Crystal & Symmetry & System & experimental value & Functional & Remark & Result \\
\hline
HfO2: monoclinic HfO2 with 1 C, 1 F and 3 H added, and 1 O removed, structure 5e6587 & - & - & - & our DFT code (PBEsol) & - & energy from the start -2.25 eV \\
CuThAs2 & P4/nmm & - & - & DFT-r2SCAN & - & formation energy -0.91 eV per atom \\
ZrNi4Al8 & I4/mmm & - & - & DFT-r2SCAN & - & magnetic moment 0.00 μB per atom \\
Te–Ga in Si (thickness 2 µm, doping 1.2E15 cm-3) & - & - & - & VASP (PBE, full mesh) & - & first level above the valence edge 0.878 eV; last level's depth under the conduction edge 0.276 eV; log10 of the dark current -20.3 A/cm² \\
Al2O3: α-Al2O3 with 1 Hf and 1 Mg added, and 3 Al removed, in charge state −1, structure c5f041 & - & - & - & our DFT code (PBEsol) & - & energy from the start -0.40 eV \\
Rh2S3 & Pbcn & - & formation enthalpy = -243 kJ/mol (orthorhombic, 298 K) & DFT-r2SCAN & - & formation energy -0.63 eV per atom \\
AlAs with 1.2×10¹⁶ cm⁻³ Mg at +0.44% strain & - & - & - & VASP (PBEsol) & the next with an even envelope & splitting to the next level 17.6 meV \\
Li4Ni5O7 & P-3m1 & - & - & DFT-r2SCAN & - & volume 8.5 Å³ per atom \\
L12 ZrIr3 & Pm-3m & - & volume = 15.33 Å³/atom (diffraction) & DFT-r2SCAN & - & volume 15.5 Å³ per atom \\
Au2RhHf & Pmmn & - & - & DFT-r2SCAN & - & volume 16.9 Å³ per atom \\
magnesium gallium selenide & I-4 & - & band gap = 2.96 eV (defect chalcopyrite-like, tetragonal, powder, 300 K, UV-Vis-NIR diffuse reflectance) & HSE06+D3 & - & computed band gap 3.06 eV \\
LaCrGe3 & P63/mmc & - & ordered moment = 1.22 μB (hexagonal BaNiO3-type, for Cr, neutron diffraction), saturation moment per atom = 0.24 μB (hexagonal, magnetization) & DFT-r2SCAN & - & largest atomic moment 2.79 μB; magnetisation 0.00 T; size of the spin polarisation at Fermi level 0.0 %; lead of parallel spins over the best other order -58 meV per magnetic atom \\
Rb2NaAlF6:Cr³⁺ under a pressure of 1 GPa & - & - & - & embedded-cluster CASCI(3,5) on r2SCAN orbitals & - & ²E level 1.968 eV; ⁴T2 absorption 1.778 eV; emission energy 1.451 eV \\
cubic potassium metatantalate & - & - & - & DFT-r2SCAN & - & hole self-trapping energy 0.33 eV; depth of the self-trapped hole's level 1.26 eV \\
U3Fe2Si7 & Cmmm & (001) surface & - & DFT-r2SCAN & - & surface energy 1.73 J/m² \\
SiO2: α-quartz with 2 N and 1 O added, structure 50bbee & - & - & - & our DFT code (PBEsol) & - & energy from the start -9.44 eV \\
MgIBr & P-3m1 & (10-13) surface & - & r2SCAN+rVV10 & - & surface energy 0.23 J/m² \\
Ag(100)|MgO|NiO at −1.5% strain & - & - & - & VASP (PBE+U) & - & work function 3.70 eV; ordering energy 50.5 meV; work of separation 0.321 J/m² \\
{Y12}[Sc6Al2](Al12)O48:Ce phosphor & - & - & - & VASP (LDA) & - & lattice constant of the host 12.115 Å; emission energy 2.458 eV; vibrational width at 300 K 232 meV \\
BiHf2Th & Cmcm & (010) surface & - & DFT-r2SCAN & - & work function 2.77 eV \\
Ta5Ni6Sn6 & Cm & - & - & DFT-PBEsol & - & magnetic moment 0.00 μB per atom \\
Sm2O2Te & I4/mmm & H interstitial (H_i) & - & DFT-r2SCAN & 4f moments left out & binding energy of one added H atom -1.47 eV; volume that one added H atom takes up 4.3 Å³; change of the cell's net moment with one H atom added 0.00 μB \\
CdTl2O2Cl4 & P2_1/m & - & - & r2SCAN+rVV10 & - & formation energy -1.05 eV per atom \\
Pb2Na2S3 & I2_13 & - & - & DFT-r2SCAN & - & magnetic moment 0.00 μB per atom \\
GaPtNa2 & F-43m & (111) surface & - & r2SCAN+rVV10 & - & surface energy 0.28 J/m² \\
monoclinic Pt3Si & - & (110) surface & - & RPBE & - & adsorption energy of H by RPBE -0.41 eV; adsorption energy of S by RPBE -0.97 eV; adsorption energy of H less that of S by RPBE 0.55 eV \\
ThBi2 & P4/nmm & (111) surface & - & DFT-PBE & - & surface energy 0.60 J/m² \\
InSe (dopant: Cd, doping density: 10^17.5/cm³, growth: 650 °C at anion share 1) & - & - & - & VASP (PBEsol) & - & log10 of the holes per cm³ 14.40; acceptor level 0.0251 eV; supersaturation -0.0763 eV \\
BaLaRh2Si2 & Pmma & - & - & r2SCAN+rVV10 & - & formation energy -0.88 eV per atom \\
Be2HgF6 & C2/c & - & - & r2SCAN+rVV10 & - & magnetic moment 0.00 μB per atom \\
ordered Ga0.75Al0.25As & P6_3mc & - & - & r2SCAN+rVV10 & - & density 4.93 g/cm³; energy above competing phases 14 meV/atom; cohesive energy 3.60 eV/atom \\
Pb2GaPt5Cs & P4/mmm & - & - & r2SCAN+rVV10 & - & formation energy -0.36 eV per atom \\